- Sc3Al8Ge [Pmmm], no spin: DFT (r2SCAN) mean atomic volume 17.1 Å^3/atom
- NiAgAl2 [Fm-3m]: DFT (r2SCAN) mean atomic volume 13.8 Å^3/atom
- manganosite (MnO): r2SCAN+U mean atomic volume 11.0 Å^3/atom; vs measured: volume 10.97 Å³/atom (diffraction)
- CsBaP [P63/mmc]: r2SCAN+rVV10 mean atomic volume 33.8 Å^3/atom
- Heusler SnTiRu₂ [Fm3̄m, #225]: r2SCAN+rVV10 mean atomic volume 15.1 Å^3/atom
- hexagonal RuSi (ruthenium silicide) [P6̄m2, #187], NM calculation: DFT (r2SCAN) mean atomic volume 14.1 Å^3/atom
- orthorhombic SrPoSe₃ [Pnma, #62]: vdW-DF-cx mean atomic volume 29.2 Å^3/atom
- tetragonal Tl₂GaAlTe₄ (thallium gallium aluminum telluride) [I4̄2m, #121]: DFT (r2SCAN) mean atomic volume 31.9 Å^3/atom
- tetragonal Sc₆CrS₈ (scandium chromium sulfide) [I4/mmm, #139]: DFT (r2SCAN) mean atomic volume 18.6 Å^3/atom
- orthorhombic Ba-Sr-Au compound BaSrAu₃ [Cmcm, #63]: DFT (r2SCAN) mean atomic volume 29.0 Å^3/atom
- TaRh2GaGe4 [P-4n2]: DFT (PBEsol) mean atomic volume 15.8 Å^3/atom
- orthorhombic Hf-Rh-Pt compound Hf₂RhPt [Cmcm, #63]: DFT (r2SCAN) mean atomic volume 18.1 Å^3/atom
- La3Bi2Te [Immm]: DFT (r2SCAN) mean atomic volume 36.0 Å^3/atom
- LiZrSe2 [I41/amd]: DFT (PBEsol) mean atomic volume 19.2 Å^3/atom
- orthorhombic CsB₂PO₆ [Pna2₁, #33]: DFT (r2SCAN) mean atomic volume 14.5 Å^3/atom
- TcTe2 [C2/m]: vdW-DF3-opt2 mean atomic volume 24.6 Å^3/atom
- rhombohedral Y₃BiO₆ (yttrium bismuth oxide) [R3̄, #148]: hybrid DFT (HSE06) mean atomic volume 15.4 Å^3/atom
- trigonal ScHfNb₂N₄ (scandium hafnium niobium nitride) [P3̄m1, #164]: DFT (r2SCAN) mean atomic volume 11.0 Å^3/atom
- rhombohedral MgPd₃B (magnesium palladium boride) [R3̄c, #167]: DFT (r2SCAN) mean atomic volume 14.2 Å^3/atom
- rhombohedral Li₂PtAl₃O₆ (lithium platinum aluminum oxide) [R3̄m, #166]: DFT (r2SCAN) mean atomic volume 8.8 Å^3/atom
- monoclinic CuAuO₂ (copper gold oxide) [P2₁/c, #14]: r2SCAN+U mean atomic volume 13.1 Å^3/atom
- CaAlGeN3 [Cc]: r2SCAN+rVV10 mean atomic volume 12.5 Å^3/atom
- trigonal W₅TeO₁₈ [P3̄, #147]: r2SCAN+U mean atomic volume 12.7 Å^3/atom
- monoclinic CdMn₇In₁₆O₃₂ (cadmium manganese indium oxide) [Cm, #8]: r2SCAN+U mean atomic volume 13.3 Å^3/atom
- Fe2Mo3O8 [P63mc]: DFT (r2SCAN) mean atomic volume 11.0 Å^3/atom; vs measured: volume 11.20 Å³/atom (diffraction)
- cubic CaLaCo₂H₆ (calcium lanthanum cobalt hydride) [Fm3̄m, #225]: DFT (r2SCAN) mean atomic volume 9.3 Å^3/atom
- Sr5Ca4MgTe10 [R3m]: DFT (r2SCAN) mean atomic volume 35.4 Å^3/atom
- Ge(TeO3)2 [P21/c]: r2SCAN+rVV10 mean atomic volume 14.8 Å^3/atom; vs measured: volume 14.81 Å³/atom (293 K, diffraction)
- triclinic BaCaO₄ [P1̄, #2]: DFT (r2SCAN) mean atomic volume 15.1 Å^3/atom
- orthorhombic HfGe (hafnium germanide) [Cmcm, #63]: DFT (r2SCAN) mean atomic volume 18.1 Å^3/atom
- rhombohedral Zn₃Ge₂Te₅ [R3m, #160]: r2SCAN+rVV10 mean atomic volume 27.7 Å^3/atom
- tetragonal GeSi₄O₂S₄ [I4̄m2, #119]: DFT (r2SCAN) mean atomic volume 22.9 Å^3/atom